Simulation summary

ZrTe (P-6m2), +0.75% uniaxial strain along [11-20]; r2SCAN; length of lattice vector a: 3.807 angstrom; c lattice constant: 3.859 angstrom; density ρ: 7.464 g cm⁻³; average nearest-neighbor distance: 2.926 angstrom; minimum first-shell coordination distance d_min of Zr: 2.926 angstrom; first-shell Zr bond distance (max.): 2.930 angstrom [experiment: unstrained ZrTe (P-6m2): a = 3.763, c = 3.862 Å (diffraction)]
SrAgO2 (C2/m), -1.2% uniaxial strain along [001]; r2SCAN; length of lattice vector a: 7.273 angstrom; b: 9.515 angstrom; c lattice constant: 3.544 angstrom; density ρ: 6.162 g cm⁻³; average nearest-neighbor distance: 2.172 angstrom; minimum first-shell coordination distance d_min of Ag: 2.051 angstrom
ZnMgO2 (P4/mmm, tetragonal), at 5 GPa; r2SCAN; length of lattice vector a: 2.974 angstrom; c lattice constant: 4.198 angstrom; density ρ: 5.442 g cm⁻³; average nearest-neighbor distance: 2.099 angstrom; minimum first-shell coordination distance d_min of O: 2.099 angstrom; first-shell O bond distance (max.): 2.103 angstrom
ZrHfCa2SbP3 (Pm, monoclinic); r2SCAN; length of lattice vector a: 6.830 angstrom; b: 3.917 angstrom; c lattice constant: 7.184 angstrom; density ρ: 5.141 g cm⁻³; average nearest-neighbor distance: 2.733 angstrom; angle between the a and c axes of the conventional cell: 108.4 deg
In2S3 (R-3c), -2% biaxial strain in the (11-20) plane; HSE06; length of lattice vector a: 6.522 angstrom; c lattice constant: 17.31 angstrom; density ρ: 4.991 g cm⁻³; average nearest-neighbor distance: 2.531 angstrom; minimum first-shell coordination distance d_min of S: 2.525 angstrom; first-shell S bond distance (max.): 2.731 angstrom [experiment: unstrained In2S3 (I41/amd): density 4.63 g/cm³; unstrained In2S3 (R-3c): a = 6.561, c = 17.57 Å (diffraction)]
Sn2VS3Se3 (R3, rhombohedral), -1.2% biaxial strain in the (0001) plane; r2SCAN+D3(BJ); length of lattice vector a: 6.332 angstrom; c lattice constant: 17.70 angstrom; density ρ: 5.039 g cm⁻³; average nearest-neighbor distance: 2.466 angstrom; minimum first-shell coordination distance d_min of Se: 2.627 angstrom; first-shell Se bond distance (max.): 2.637 angstrom
Ga2InBP4 (R3m, rhombohedral), +0.5% biaxial strain in the (0001) plane; r2SCAN; length of lattice vector a: 3.800 angstrom; c lattice constant: 37.53 angstrom; density ρ: 4.129 g cm⁻³; average nearest-neighbor distance: 2.247 angstrom; minimum first-shell coordination distance d_min of B: 1.955 angstrom; first-shell B bond distance (max.): 1.955 angstrom
ZnHg2CdTe4 (P-4m2, tetragonal); HSE06; length of lattice vector a: 4.562 angstrom; c lattice constant: 12.94 angstrom; density ρ: 6.716 g cm⁻³; average nearest-neighbor distance: 2.780 angstrom
CoNiZr4 (I422, tetragonal); r2SCAN; length of lattice vector a: 6.384 angstrom; c lattice constant: 5.367 angstrom; density ρ: 7.325 g cm⁻³; average nearest-neighbor distance: 2.714 angstrom; mean bond length at the Ni site for 10-fold coordination: 2.720 angstrom
K2NiF4-type barium orthostannate, +1% uniaxial strain along [001]; HSE06; length of lattice vector a: 4.143 angstrom; c lattice constant: 13.39 angstrom; density ρ: 6.606 g cm⁻³; average nearest-neighbor distance: 2.243 angstrom; minimum first-shell coordination distance d_min of O: 2.071 angstrom; first-shell O bond distance (max.): 2.072 angstrom [experiment: Ba2SnO4 (I4/mmm): density 6.4 g/cm³ (nanostructure, experimental, nanocrystalline powder, hydrostatic in toluene); unstrained Ba2SnO4 (I4/mmm): a = 4.141, c = 13.283 Å (powder)]
PtCoSi4 (R-3m, rhombohedral); r2SCAN; length of lattice vector a: 3.873 angstrom; c lattice constant: 19.57 angstrom; density ρ: 7.180 g cm⁻³; average nearest-neighbor distance: 2.318 angstrom
Zr2HfN (C2, monoclinic), +0.5% uniaxial strain along [100]; r2SCAN; length of lattice vector a: 5.637 angstrom; b: 9.769 angstrom; c lattice constant: 5.240 angstrom; density ρ: 8.631 g cm⁻³; average nearest-neighbor distance: 2.251 angstrom; minimum first-shell coordination distance d_min of Hf: 2.235 angstrom
AlBN2 (R3m, rhombohedral), +3% biaxial strain in the (0001) plane; PBEsol; length of lattice vector a: 2.932 angstrom; c lattice constant: 13.89 angstrom; density ρ: 3.170 g cm⁻³; average nearest-neighbor distance: 1.660 angstrom; minimum first-shell coordination distance d_min of B: 1.516 angstrom; first-shell B bond distance (max.): 1.516 angstrom
Ge3Si5 (R3m, rhombohedral), +0.8% uniaxial strain along [0001]; HSE06; length of lattice vector a: 3.902 angstrom; c lattice constant: 38.59 angstrom; density ρ: 3.509 g cm⁻³; average nearest-neighbor distance: 2.387 angstrom; minimum first-shell coordination distance d_min of Si: 2.365 angstrom; first-shell Si bond distance (max.): 2.421 angstrom
Zr3SSe3Te2 (P3m1, trigonal); r2SCAN+rVV10; length of lattice vector a: 3.829 angstrom; c lattice constant: 19.07 angstrom; density ρ: 5.472 g cm⁻³; average nearest-neighbor distance: 2.709 angstrom
CuAu-ordered AlGaAs2, at 1 GPa; PBEsol; length of lattice vector a: 3.996 angstrom; c lattice constant: 5.638 angstrom; density ρ: 4.548 g cm⁻³; average nearest-neighbor distance: 2.445 angstrom; minimum first-shell coordination distance d_min of As: 2.445 angstrom; first-shell As bond distance (max.): 2.445 angstrom
LiPdSc2 (Immm, orthorhombic); r2SCAN; length of lattice vector a: 4.705 angstrom; b: 4.708 angstrom; c lattice constant: 6.647 angstrom; density ρ: 4.585 g cm⁻³; average nearest-neighbor distance: 2.880 angstrom; mean bond length at the Li site for 8-fold coordination: 2.881 angstrom
rutile hafnia, -2% biaxial strain in the (001) plane; r2SCAN; length of lattice vector a: 4.720 angstrom; c lattice constant: 3.250 angstrom; density ρ: 9.654 g cm⁻³; average nearest-neighbor distance: 2.043 angstrom; minimum first-shell coordination distance d_min of O: 2.043 angstrom; first-shell O bond distance (max.): 2.077 angstrom [experiment: unstrained HfO2 (tetragonal, P42/nmc): density 10 g/cm³]
Cd5SeTe4 (R3m, rhombohedral); HSE06; length of lattice vector a: 4.584 angstrom; c lattice constant: 56.10 angstrom; density ρ: 5.619 g cm⁻³; average nearest-neighbor distance: 2.785 angstrom; minimum first-shell coordination distance d_min of Te: 2.824 angstrom; first-shell Te bond distance (max.): 2.844 angstrom
GaSc2YN (P4/mmm, tetragonal); r2SCAN; length of lattice vector a: 4.410 angstrom; c lattice constant: 4.691 angstrom; density ρ: 4.778 g cm⁻³; average nearest-neighbor distance: 2.416 angstrom
Pb3SeTe2 (C2/c, monoclinic); r2SCAN; length of lattice vector a: 7.855 angstrom; b: 13.63 angstrom; c lattice constant: 7.857 angstrom; density ρ: 8.004 g cm⁻³; average nearest-neighbor distance: 3.152 angstrom; angle between the a and c axes of the conventional cell: 109.5 deg
IrBaGe (P4/nmm, tetragonal), +1.5% biaxial strain in the (001) plane; PBEsol; length of lattice vector a: 4.243 angstrom; c lattice constant: 8.783 angstrom; density ρ: 8.445 g cm⁻³; average nearest-neighbor distance: 2.758 angstrom; minimum first-shell coordination distance d_min of Ge: 2.490 angstrom; first-shell Ge bond distance (max.): 2.490 angstrom
CaSr2BaTe4 (P2/m, monoclinic), +0.5% biaxial strain in the (100) plane; r2SCAN; length of lattice vector a: 8.208 angstrom; b: 4.780 angstrom; c lattice constant: 8.284 angstrom; density ρ: 4.681 g cm⁻³; average nearest-neighbor distance: 3.340 angstrom; minimum first-shell coordination distance d_min of Te: 3.311 angstrom
oP10-iron tetraboride; r2SCAN; length of lattice vector a: 4.515 angstrom; b: 5.254 angstrom; c lattice constant: 3.001 angstrom; density ρ: 4.623 g cm⁻³; average nearest-neighbor distance: 1.755 angstrom; mean bond length at the Fe site for 12-fold coordination: 2.135 angstrom [experiment: a = 4.579, b = 5.298, c = 2.999 Å (diffraction, on the paper's own axes)]
W5AlTa4 (P4/mmm, tetragonal), -1% biaxial strain in the (001) plane; r2SCAN; length of lattice vector a: 3.245 angstrom; c lattice constant: 15.54 angstrom; density ρ: 16.95 g cm⁻³; average nearest-neighbor distance: 2.758 angstrom; minimum first-shell coordination distance d_min of W: 2.671 angstrom; first-shell W bond distance (max.): 3.245 angstrom
In4AlAs5 (Imm2); r2SCAN; length of lattice vector a: 4.255 angstrom; b: 21.29 angstrom; c lattice constant: 6.014 angstrom; density ρ: 5.248 g cm⁻³; average nearest-neighbor distance: 2.568 angstrom
AgAu (Pmmn, orthorhombic); r2SCAN; length of lattice vector a: 2.927 angstrom; b: 4.782 angstrom; c lattice constant: 4.989 angstrom; density ρ: 14.50 g cm⁻³; average nearest-neighbor distance: 2.886 angstrom
strontium peroxide (C2/c, monoclinic); r2SCAN; length of lattice vector a: 7.253 angstrom; b: 3.824 angstrom; c lattice constant: 7.454 angstrom; density ρ: 4.386 g cm⁻³; average nearest-neighbor distance: 1.854 angstrom; angle between the a and c axes of the conventional cell: 118.8 deg [experiment: SrO2 (tetragonal, I4/mmm): density 4.78 g/cm³ (298 K)]
CdSr2As2 (Cmc21, orthorhombic); HSE06; length of lattice vector a: 4.463 angstrom; b: 16.96 angstrom; c lattice constant: 7.683 angstrom; density ρ: 4.998 g cm⁻³; average nearest-neighbor distance: 2.884 angstrom; mean bond length at the Cd site for 4-fold coordination: 2.777 angstrom [experiment: a = 4.446, b = 16.904, c = 7.588 Å (single crystal, single-crystal X-ray diffraction, on the paper's own axes)]
Rh2PdNi3Ca6 (Immm, orthorhombic); r2SCAN (remark: doubtful: the k-mesh, or the interpolation on it, may be too coarse); length of lattice vector a: 4.814 angstrom; b: 6.870 angstrom; c lattice constant: 14.43 angstrom
B2NP (P-4m2, tetragonal), at 2 GPa; HSE06; length of lattice vector a: 2.876 angstrom; c lattice constant: 4.116 angstrom; density ρ: 3.248 g cm⁻³; average nearest-neighbor distance: 1.722 angstrom; minimum first-shell coordination distance d_min of P: 1.879 angstrom; first-shell P bond distance (max.): 1.879 angstrom
SnGeO4 (P2/c, monoclinic); r2SCAN; length of lattice vector a: 4.554 angstrom; b: 5.515 angstrom; c lattice constant: 4.991 angstrom; density ρ: 6.771 g cm⁻³; average nearest-neighbor distance: 1.904 angstrom; angle between the a and c axes of the conventional cell: 92.53 deg